2H-tantalum disulfide in P6₃/mmc, S-site Sn (Sn_S), 1 out of 16 / DFT (LDA) (remark: doubtful: the average over energy may be far from the value at the Fermi level itself, and can even change the other way) / electronic density of states near the Fermi level (within about 0.4 eV) 0.499 states/eV per atom
Ga₂Ni₄La₂Ca (010) in C2/m, film 8.3 angstroms in thickness / DFT-PBEsol / electronic density of states near the Fermi level (within about 0.2 eV) 0.853 states/eV per atom
Pd₃SrP in C2/m, Pd-site Cd (Cd_Pd) (12-fold site), 1 out of 18 / DFT-PBEsol / energy of substitution 0.82 eV
Pd8Cu2In in C2/m, (100) surface, 13.2 Å film / DFT-HSE06 (remark: doubtful: it includes the strain energy of another functional's geometry) / surface formation energy 1.53 J m-2
TiPdNiAu in I-4m2, (100) surface, 9.6 Å film / DFT-PBEsol / work function Φ 4.56 eV
VZr₄N₄ in I4/m / r2SCAN+rVV10 / electronic density of states near the Fermi level (within about 0.2 eV) 0.371 states/eV per atom
NiPt₂Fe₃ (110) in P4/mmm, film 11.2 angstroms in thickness / HISS (remark: doubtful: it includes the strain energy of another functional's geometry) / surface formation energy 1.76 J m-2
ZnTaTi₂ in P4/mmm / DFT-PBEsol / electronic density of states near the Fermi level (within about 0.2 eV) 1.310 states/eV per atom / average Fermi velocity 2.897 10⁵ m/s
Cd₂MgTe₃ in Cc / DFT-r2SCAN / CBM effective mass 0.14 m0
BiAg₂BaP in P4/nmm / DFT-PBEsol / electronic density of states near the Fermi level (within about 0.4 eV) 0.249 states/eV per atom
Al₇Ni₂Ru₅ in P4/mmm / DFT-HSE06 / electronic density of states near the Fermi level (within about 0.4 eV) 0.400 states/eV per atom / G_VRH 119.4 GPa / Hill-averaged Young's modulus 299.8 GPa / single-crystal elastic constant C11 350.5 GPa / single-crystal elastic constant C12 136.2 GPa / single-crystal elastic constant C13 124.4 GPa
Bi₂GaIn in I4̄2d / r2SCAN+rVV10 / electronic density of states near the Fermi level (within about 0.2 eV) 0.050 states/eV per atom
double perovskite NiMnSc₂O₆ (010), film 8.0 angstroms in thickness / DFT-HSE06 (remark: not the ground state) / largest local magnetic moment (spin contribution) 2.748 Bohr magnetons
Zr3RuFe2 in P4/mmm, neutral Zr vacancy (8-fold site), 24-atom cell / DFT-PBEsol (remark: doubtful: the average over energy may be far from the value at the Fermi level itself, and can even change the other way) / electronic density of states near the Fermi level (within about 0.4 eV) 0.784 states/eV per atom
iridium oxide in Pa3̄, O-site H (H_O), 1 out of 16 / DFT-HSE06 (remark: doubtful: it includes the strain energy of another functional's geometry) / energy of substitution 2.35 eV
cubic BAs in F-43m, Pt substituting for B, 1 in 27 / DFT-PBEsol (remark: doubtful) / energy of substitution 2.22 eV
PdNi3B2 in Fmm2 / DFT-HSE06 (remark: doubtful: it includes the strain energy of another functional's geometry) / E_form -0.14 eV per atom
BiAg₆PSe₈ in F4̄3m / PET-OMAD-S (machine-learned potential) / K0 50 GPa
YZn3 in Pnma / BEEF-vdW (remark: doubtful: it includes the strain energy of another functional's geometry) / E_form -0.35 eV per atom; vs observed: formation enthalpy = -160 kJ/mol, or -0.41 eV per atom (give or take 0.02, extrapolated from higher temperatures, at 298 K, from the vapour pressure of zinc)
C15 TiCo2 in Fd-3m, Cr substituting for Co, 25% Cr / MS0 / electronic density of states near the Fermi level (within about 0.4 eV) 0.975 states/eV per atom
In5AlAs3Sb3 in Amm2, (110) surface, 8.2 Å film / DFT-PBEsol / work function Φ 4.22 eV
tin disulfide in R3̄m, Sn-site W (W_Sn) (site 1 of 2), 1 out of 12 / SCAN+rVV10 (remark: doubtful: it includes the strain energy of another functional's geometry) / energy of substitution 0.55 eV
Co₅TaTi₄ (101) in P4/mmm, film 11.4 angstroms in thickness / BEEF-vdW / computed E_gap 0.00 eV
CaNaP (110) in F4̄3m, film 9.5 angstroms in thickness / optB88-vdW (remark: doubtful: it includes the strain energy of another functional's geometry) / surface formation energy 0.73 J m-2
Cu₃Ni₃Ti₂ (101̄0) in R32, film 9.8 angstroms in thickness / HISS / electronic density of states near the Fermi level (within about 0.2 eV) 0.362 states/eV per atom
AgNi4Sn in F-43m / PBEsol+DMFT / max. long-lived d moment (PM state) 0.180 Bohr magnetons / maximum equal-time d-shell moment 1.002 Bohr magnetons / quasi-particle mass in units of the bare band mass 1.782
Bi₃Ca₃As₂PSe₂S in P1 / DFT-PBEsol / atomic volume 25.6 Å3/atom
MnP-type FeAs in Pnma, (001) surface, 5.9 Å film / DFT-r2SCAN (remark: not the ground state) / net magnetic moment μ 1.16 μB/atom
In₅Te₂Se₂S (112̄0) in R3m, film 4.2 angstroms in thickness / DFT-r2SCAN / work function Φ 4.63 eV
Hg₆BeTe₇ in R3, neutral Te vacancy (V_Te) (site 1 of 3), supercell size: 28 atoms / B3PW91 / computed largest spacing between adjacent energy levels near the Fermi level 1.601 eV / computed ε(lowest unoccupied) − ε(highest occupied) 1.601 eV
CsHgBrI2 in P21/m, (100) surface, 7.8 Å film / DFT-r2SCAN / valence band maximum below the vacuum level 6.05 eV
Al₉Y₂Sr in R3̄m, neutral Sr vacancy (V_Sr), supercell size: 48 atoms / DFT (LDA) / electronic density of states near the Fermi level (within about 0.4 eV) 0.447 states/eV per atom